[SevenNet-l3i5+D3(BJ) (machine-learned potential)] HfO2 (space group #164): cell volume per atom = 14 Å³/atom [lab value: HfO2 (P21/c): volume 11.53 Å³/atom (diffraction)]
[GGA-PBE] Zr2Ti2GaAl3 (space group #10): cell volume per atom = 18 Å³/atom
[r2SCAN+D3(BJ)] YCl (space group R-3m): cell volume per atom = 28 Å³/atom
[GGA-PBE] NaMgVO4 (space group #63): cell volume per atom = 12 Å³/atom
[LDA] ordered CsCl0.5I0.5 (space group #166): cell volume per atom = 45 Å³/atom
[SevenNet-l3i5 (machine-learned potential)] wurtzite Si0.5Ge0.5: cell volume per atom = 22 Å³/atom
[PET-OMat-S (machine-learned potential)] HfWO4 (space group #123): cell volume per atom = 11 Å³/atom
[MACE-MPA-0 (machine-learned potential)] HfSnO4 (space group P2/c): cell volume per atom = 14 Å³/atom
[GFN1-xTB (tight binding)] ordered PbTe0.5Se0.5 (space group #123): cell volume per atom = 28 Å³/atom
[AM05] dhcp La: cell volume per atom = 35 Å³/atom [lab value: volume 37.42 Å³/atom (diffraction)]
[GGA-PBEsol] NaLi3PbO4 (space group #2) (remark: doubtful: a reported test of magnetic order or of stability may not show what is said of it): cell volume per atom = 11 Å³/atom
[GGA-PBE] V (space group Im-3m): cell volume per atom = 13 Å³/atom [lab value: volume 13.78 Å³/atom (diffraction)]
[r2SCAN+D3(BJ)] Al8AsP3Sb4 (space group #119): cell volume per atom = 25 Å³/atom
[r²SCAN] LiBO2 (space group P21/c): cell volume per atom = 9 Å³/atom [lab value: volume 9.26 Å³/atom (diffraction)]
[PET-OMat-S (machine-learned potential)] TlVO3 (space group R-3): cell volume per atom = 25 Å³/atom
[PET-OMAD-S (machine-learned potential)] TaNbAsP (space group #44): cell volume per atom = 16 Å³/atom
[rigid-ion Morse (force field)] TiSnSiO6 (space group #1): cell volume per atom = 15 Å³/atom
[GGA-PBE] TiWV2Ge8 (space group #21): cell volume per atom = 15 Å³/atom
[MACE-MPA-0 (machine-learned potential)] Nb2MnSi6 (space group #21): cell volume per atom = 14 Å³/atom
[GGA-PBE] TiAl4 (space group Immm): cell volume per atom = 16 Å³/atom
[GGA-PBEsol] MoCrC2 (space group #164): cell volume per atom = 9 Å³/atom
[PET-OMat-S (machine-learned potential)] Ta2WPtGe4 (space group Pm): cell volume per atom = 17 Å³/atom
[SevenNet-0 (machine-learned potential)] Zr4AlPb (space group #187): cell volume per atom = 22 Å³/atom
[GGA-PBEsol] MgH2WO5 (space group #2): cell volume per atom = 12 Å³/atom
[GGA-PBEsol] W2MoGeSi5 (space group #8): cell volume per atom = 14 Å³/atom
[r²SCAN] Au2Ge (space group #141): cell volume per atom = 20 Å³/atom
[r²SCAN] L12 LaPb3: cell volume per atom = 30 Å³/atom [lab value: volume 29.52 Å³/atom (diffraction)]
[SevenNet-l3i5 (machine-learned potential)] ordered In0.5Ga0.5Se (space group #10): cell volume per atom = 24 Å³/atom
[SevenNet-0 (machine-learned potential)] LaAgW2O8 (space group C2/m): cell volume per atom = 14 Å³/atom
[PBE+D3(BJ)] NbSSe (space group #164): cell volume per atom = 20 Å³/atom
[GGA-PBEsol] Na2Au2TeSe (space group #99): cell volume per atom = 23 Å³/atom
[GGA-PBEsol] In2AlGaS6 (space group R3): cell volume per atom = 20 Å³/atom